KCoC4O4 (C2/c): theory against experiment

Volume: calculated: r2SCAN meta-GGA 17.51 Å³/atom | measured: 17.84 Å³/atom (diffraction)